Computed values

AlCu (space group P-6m2) ((0001) plane strained biaxially by +2.4%) was studied in DFT (LDA) (remark: without LO-TO splitting), where its ω_max(Γ) equals 316 1/cm. wurtzite CuCl (space group P63mc) (+0.5% biaxial strain in the (0001) plane) was studied in SevenNet-l3i5 (machine-learned potential) (remark: without LO-TO splitting), where its ω_max(Γ) equals 234 1/cm. Experiment gives unstrained CuCl (F-43m) a highest zone-centre phonon of 173 cm⁻¹ (single crystal, 80 K, Raman). Within PET-OMAD-S (machine-learned potential), La2PtAlSn2 (space group Imm2) (remark: without LO-TO splitting) is found to have an ω_max(Γ) of 345 1/cm. Within DFT (PBE), cubic AlSb (remark: without LO-TO splitting) is found to have an ω_max(Γ) of 304 1/cm. Experimentally, it has a highest zone-centre phonon of 319 cm⁻¹ (infrared reststrahlen reflectivity). Within PET-OMat-S (machine-learned potential), Mn2Co4SiSb (space group R-3m) (remark: without LO-TO splitting) is found to have an ω_max(Γ) of 314 1/cm. Within vdW-DF-cx, a freestanding sheet of PbFI (remark: without LO-TO splitting) is found to have an ω_max(Γ) of 335 1/cm. TiV2TaO8 (space group Pm) was studied in MACE-MPA-0 (machine-learned potential) (remark: without LO-TO splitting), where its ω_max(Γ) equals 739 1/cm. Within MACE-MPA-0+D3(BJ) (machine-learned potential), ordered Cd0.5Hg0.5Te (space group P3m1) (pressurized to 1 GPa) (remark: without LO-TO splitting) is found to have an ω_max(Γ) of 144 1/cm. ordered Cd0.5Hg0.5S0.5Te0.5 (space group R3m) was studied in Stillinger-Weber (force field) (remark: without LO-TO splitting), where its ω_max(Γ) equals 328 1/cm. Within SevenNet-l3i5 (machine-learned potential), ordered Sr0.5Ca0.5CuSe2 (space group P4/mmm) (remark: without LO-TO splitting) is found to have an ω_max(Γ) of 195 1/cm. Within PET-OMAD-S (machine-learned potential), PbSnSTe (space group R3m) (pressurized to 2 GPa) (remark: without LO-TO splitting) is found to have an ω_max(Γ) of 174 1/cm. Within PET-OMAD-S (machine-learned potential), Pb2GeSe3 (space group P-3m1) (remark: without LO-TO splitting) is found to have an ω_max(Γ) of 155 1/cm. HgZnS2 (space group P3m1) (+1.5% uniaxial strain along [11-20]) was studied in DFT (PBEsol) (remark: without LO-TO splitting), where its ω_max(Γ) equals 324 1/cm. HfGeO4 (space group Cmmm) was studied in DFT (PBE) (remark: without LO-TO splitting), where its ω_max(Γ) equals 774 1/cm. Hf2AgCd (space group P4mm) ((001) plane strained biaxially by +3%) was studied in DFT (PBE) (remark: doubtful: differences from other cells or methods may come from unequal k-meshes, smearings or other settings; without LO-TO splitting), where its ω_max(Γ) equals 154 1/cm. Within DFT (PBE), ZrSiC2 (space group P63mc) (remark: without LO-TO splitting) is found to have an ω_max(Γ) of 784 1/cm. Within PET-OMat-S (machine-learned potential), CuCo2CrO4 (space group C2/m) (remark: without LO-TO splitting) is found to have an ω_max(Γ) of 692 1/cm. Within GFN1-xTB (tight binding), Cu3AuCl4 (space group I4/mmm) (remark: without LO-TO splitting) is found to have an ω_max(Γ) of 253 1/cm. Within DFT (PBEsol), ordered In0.25Al0.75N (space group P3m1) (under uniaxial strain of -3.6% in the [0001] direction, other dimensions fixed) (remark: without LO-TO splitting) is found to have an ω_max(Γ) of 841 1/cm. Within rigid-ion Morse (force field), SnGe2O6 (space group C2/c) (+1% (001) biaxial strain, out-of-plane dimension fixed) (remark: without LO-TO splitting) is found to have an ω_max(Γ) of 1014 1/cm. Within MACE-MPA-0 (machine-learned potential), Ba2SrSn3O9 (space group Cmmm) (remark: without LO-TO splitting) is found to have an ω_max(Γ) of 695 1/cm. Within DFT (LDA), NaMoS3 (space group Pm-3m) (pressurized to 6 GPa) (remark: without LO-TO splitting) is found to have an ω_max(Γ) of 434 1/cm. Within DFT (PBE), LaIrPb3 (space group I4mm) (remark: without LO-TO splitting) is found to have an ω_max(Γ) of 167 1/cm. wurtzite CdTe (space group P63mc) ((0001) plane strained biaxially by +0.8%) was studied in Stillinger-Weber (force field) (remark: without LO-TO splitting), where its ω_max(Γ) equals 168 1/cm. As measured, unstrained CdTe (F-43m) has a highest zone-centre phonon of 141 cm⁻¹ (Raman scattering). ordered Cu3Sn0.5Si0.5 (space group Pmm2) was studied in PET-OMAD-S (machine-learned potential) (remark: without LO-TO splitting), where its ω_max(Γ) equals 273 1/cm. HfO2 (space group P42/nmc) (uniaxial [001] strain of +2%) was studied in DFT (LDA) (remark: without LO-TO splitting), where its ω_max(Γ) equals 688 1/cm. When unstrained HfO2 (P21/c) is measured, the highest zone-centre phonon is 773 cm⁻¹ (Raman scattering). Within SevenNet-l3i5 (machine-learned potential), MnRu3B2C2 (space group P-6m2) (remark: without LO-TO splitting) is found to have an ω_max(Γ) of 697 1/cm. Within MACE-MPA-0 (machine-learned potential), a freestanding sheet of WS2 (under an in-plane biaxial strain of -0.75%) (remark: without LO-TO splitting) is found to have an ω_max(Γ) of 425 1/cm. HfZrIn (space group Ima2) was studied in PET-OMAD-S (machine-learned potential) (remark: without LO-TO splitting), where its ω_max(Γ) equals 246 1/cm. VGeAl (space group Fdd2) was studied in SevenNet-l3i5 (machine-learned potential) (remark: without LO-TO splitting), where its ω_max(Γ) equals 350 1/cm. Ge3S2Te (space group P-3m1) was studied in DFT (PBE) (remark: without LO-TO splitting), where its ω_max(Γ) equals 234 1/cm. SrAgAs (space group P63/mmc) (uniaxial [1-100] strain of +2.4%) was studied in DFT (PBE) (remark: doubtful: differences from other cells or methods may come from unequal k-meshes, smearings or other settings; without LO-TO splitting), where its ω_max(Γ) equals 164 1/cm.